DFT results

r2SCAN+rVV10 run on ordered NbSe1.75S0.25 (P3m1, No. 156) finished: computed E_g = 0.00 eV
DFT-r2SCAN run on SrZnOTe (P63mc, No. 186) finished: a = 4.184 Å, length of lattice vector c = 12.37 Å, density = 5.250 g/cm^3, average nearest-neighbor distance ⟨d_NN⟩ = 2.230 Å, minimum distance from Sr to its nearest neighbors = 2.483 Å, maximum distance from Sr to its first-shell neighbors = 2.483 Å
DFT-PBEsol run on Pd2AuCu (P4/mmm, No. 123) finished: intrinsic resistivity at 300 K = 3.0 μΩ·cm
SevenNet-0 (machine-learned potential) run on SrZnC2N4 (Cmcm, No. 63) finished: formation energy = -0.54 eV atom⁻¹
DFT-r2SCAN run on CdSiN2 (I-42d, No. 122) (remark: without LO-TO splitting) finished: maximum zone-center phonon frequency (no LO-TO splitting) = 921 cm^-1
DFT-PBEsol run on PtNi5 (P-6m2, No. 187), +1.5% equibiaxial strain in (0001), other strain components zero finished: net magnetization = 0.63 Bohr magnetons per atom
HSEsol run on Ca2Ga2In (Immm, No. 71) finished: V/N = 24.5 Å3/atom
DFT-r2SCAN run on Sn3Pb3Si2 (P3m1) finished: V/N = 33.3 Å3/atom
DFT-r2SCAN run on Na3MoO3F3 (R3, No. 146) finished: a = 5.591 Å, length of lattice vector c = 14.54 Å, density = 3.416 g/cm^3, average nearest-neighbor distance ⟨d_NN⟩ = 2.020 Å, minimum distance from Na to its nearest neighbors = 2.246 Å, maximum distance from Na to its first-shell neighbors = 2.465 Å; vs measured: a = 5.631, c = 14.546 Å (diffraction)
DFT-r2SCAN run on MgCd3SeTe3 (Pmm2, No. 25), +1% strain applied along the [010] axis finished: V/N = 33.1 Å3/atom
DFT-HSE06 run on CsHF (C2/m) finished: computed smallest direct gap = 7.383 eV
PET-MAD-S 1.6 (machine-learned potential) run on LiHfIrGe (F-43m, No. 216) finished: lowest Γ-point phonon frequency excluding acoustic modes (imaginary reported as negative) = 147.8 cm^-1